Calculated properties

When tetragonal Mo₆AlSi [P4/mmm] (on the lattice of Fe6AlSi) is calculated with r²SCAN-L, the calculated band-gap energy is 0.00 eV.

We ran DFT-PBEsol on orthorhombic La₃Y₅ScGa₆ [F222] and found that its electronic density of states near the Fermi level (within about 0.4 eV) is 1.002 states/eV per atom.

We ran PET-OMat-S (machine-learned potential) on tetragonal Ta₄CrMn₃ [P4/mmm] and found that its elastic stiffness c44 is 78.62 GPa, its Voigt-Reuss-Hill Poisson ratio ν_VRH is 0.308, its v_L (polycrystal) is 5.153 km/s, its transverse sound velocity v_t of the polycrystalline aggregate is 2.713 km/s and its Θ_D (elastic) is 370.5 K.

In the lab, C18H10Cl2O2S2 (P-1) shows an optical gap of 2.08 eV (295 K, optical spectroscopy). When triclinic C₁₈H₁₀Cl₂O₂S₂ [P1̄] is calculated with DFT (LDA), the calculated band-gap energy is 1.23 eV.

When tetragonal MgHg₂Be₂S₅ [I4̄m2] is calculated with PET-OMat-S (machine-learned potential) (remark: without LO-TO splitting), the highest Γ-point phonon frequency is 541 cm⁻¹.

When monoclinic Mg₂PbZnTe₄ [Cm] is calculated with evGW@r²SCAN, the calculated smallest valence-to-conduction band gap at the same k-point is 2.405 eV.

We ran DFT-PBEsol on trigonal Ta₄Nb₅ [P3̄m1] and found that its softest optical mode frequency at q = 0 (negative if unstable) is 63.77 cm⁻¹.

We ran PET-MAD-S 1.6 (machine-learned potential) on tetragonal WPd₇ [I4/mmm] and found that its elastic stiffness c44 is 95.61 GPa, its Voigt-Reuss-Hill Poisson ratio ν_VRH is 0.332, its v_L (polycrystal) is 4.726 km/s, its transverse sound velocity v_t of the polycrystalline aggregate is 2.368 km/s and its Θ_D (elastic) is 321.1 K.

When rhombohedral Na₅H₄F [R3̄m] (+0.5% biaxial strain in the (0001) plane) is calculated with vdW-DF, the direction-averaged hole mass m_h (harmonic mean) is 2.507 m_0, the energy difference ΔE with respect to the unstrained lattice is 0.144 meV per atom and the mean in-plane stress σ_∥ (positive = tensile) is 0.322 GPa.

Experiment gives unstrained Al (Fm-3m) a volume of 16.41 Å³/atom (diffraction). When hcp Al [P63/mmc] (+0.8% uniaxial strain along [0001]) is calculated with hybrid DFT (HSE06) (remark: doubtful: the k-mesh, or the interpolation on it, may be too coarse), the mean atomic volume is 16.5 Å³/atom.

We ran hybrid DFT (HSE06) on trigonal ordered YAs₀.₅Sb₀.₅ [P3̄m1] (remark: doubtful: it includes the strain energy of another functional's geometry) and found that its ΔH_f is -1.53 eV per atom.

When B2 NiMn [Pm3̄m] (-1% uniaxial strain along [001]) is calculated with PBEsol+DMFT, the maximum long-time d-shell magnetic moment in the paramagnetic phase is 3.531 μB and the maximum instantaneous local moment of a d shell is 3.683 μB.

When rhombohedral PbSiC₂ [R3m] is calculated with r²SCAN+rVV10, the mean atomic volume is 14.8 Å³/atom.

We ran DFT (r2SCAN) on ZnInF6 [R-3] and found that its mean atomic volume is 13.2 Å³/atom.

We ran PBEsol+DMFT on orthorhombic ZrCoNiZn [F222] (+1.5% biaxial strain in the (110) plane) and found that its calculated band-gap energy is 0.00 eV.

When orthorhombic Ru₂V₂CN₃ [Cmmm] is calculated with PET-OMat-S (machine-learned potential), the mean atomic volume is 9.5 Å³/atom.

We ran DFT (LDA) on NbTa [Cmmm] and found that its electronic density of states near the Fermi level (within about 0.2 eV) is 1.460 states/eV per atom and its ⟨v_F⟩ is 5.231 10⁵ m/s.

When BiAsSe3 [P21/m] is calculated with AM05 (remark: doubtful), the direction-averaged hole mass m_h (harmonic mean) is 0.672 m_0.

When tetragonal NiAl₂B₂ [P4/mbm] is calculated with optB86b-vdW, the mean atomic volume is 9.8 Å³/atom.

We ran HSE06+D3 on VAsO5 [P4/nmm] (on the lattice of VPO5) and found that its average distance from each atom to its closest neighbor is 1.641 angstrom and its ⟨d_NN⟩ (As site, 4-fold coordination) is 1.671 angstrom.

When tetragonal La₅Ag₄Al [P4/mmm] is calculated with AM05, the electronic density of states near the Fermi level (within about 0.2 eV) is 1.008 states/eV per atom.

When hexagonal CsGdTe₂ [P6₃/mmc] is calculated with DFT-PBEsol, the mass per unit volume is 5.884 g/cm^3, the average distance from each atom to its closest neighbor is 3.262 angstrom, the unit cell dimension a is 4.507 angstrom, the cell parameter along the c axis is 17.50 angstrom and the ⟨d_NN⟩ (Te site, 3-fold coordination) is 3.102 angstrom.

We ran DFT (r2SCAN) on tetragonal Nb₅WCo₄ [P4/mmm] (+1.5% uniaxial strain along [001]) and found that its mean atomic volume is 14.7 Å³/atom.

We ran DFT (LDA) on rhombohedral Ta₂Fe₃Ni [R3̄m] (spins parallel) and found that its total magnetic moment per atom is 0.47 μB/atom.

We ran PBE0@PBE on Sr2SnZr3O9 [P4/mmm] and found that its calculated smallest valence-to-conduction band gap at the same k-point is 4.752 eV.

We ran PBEsol+SOC on cubic VNbFe₄ [F4̄3m] (remark: doubtful) and found that its electronic density of states near the Fermi level (within about 0.2 eV) is 1.394 states/eV per atom, its max. atomic spin moment m_s is 1.615 μB and its magnitude of the largest atomic orbital magnetic moment is 0.073 μB.

Experimentally, unstrained Fe3Si (Fm-3m) has a band gap of 0 eV (metallic, no gap). When cubic Fe₃Si [Fm3̄m] (-3% uniaxial strain along [111]) is calculated with hybrid DFT (HSE06), the calculated band-gap energy is 0.00 eV.

When CdMgZn3O5 [P1] (-1.2% uniaxial strain along [010]) is calculated with hybrid DFT (HSE06), the unit cell dimension a is 4.711 angstrom, the unit-cell edge length b is 5.647 angstrom, the cell parameter along the c axis is 5.744 angstrom, the mass per unit volume is 5.395 g/cm^3, the average distance from each atom to its closest neighbor is 1.995 angstrom and the minimum distance from O to its nearest neighbors is 1.960 angstrom.

When monoclinic ReAu₃Cu [C2/c] is calculated with DFT-PBEsol, the mass per unit volume is 17.96 g/cm^3, the average distance from each atom to its closest neighbor is 2.720 angstrom, the unit cell dimension a is 4.754 angstrom, the unit-cell edge length b is 14.06 angstrom, the cell parameter along the c axis is 4.766 angstrom and the angle between the a and c axes of the conventional cell is 102.5 deg.

When tetragonal MnFeHfGe₂ [I4̄m2] is calculated with hybrid DFT (HSE06), the calculated band-gap energy is 0.00 eV.

When tetragonal Li₂HgSiSe₄ [I4̄2m] is calculated with DFT-PBEsol, the mean atomic volume is 23.5 Å³/atom.

When hexagonal SrPtO₃ [P6₃22] (on the lattice of CaPtO3) is calculated with DFT (LDA) (remark: doubtful), the electron effective mass is 1.76 m_0.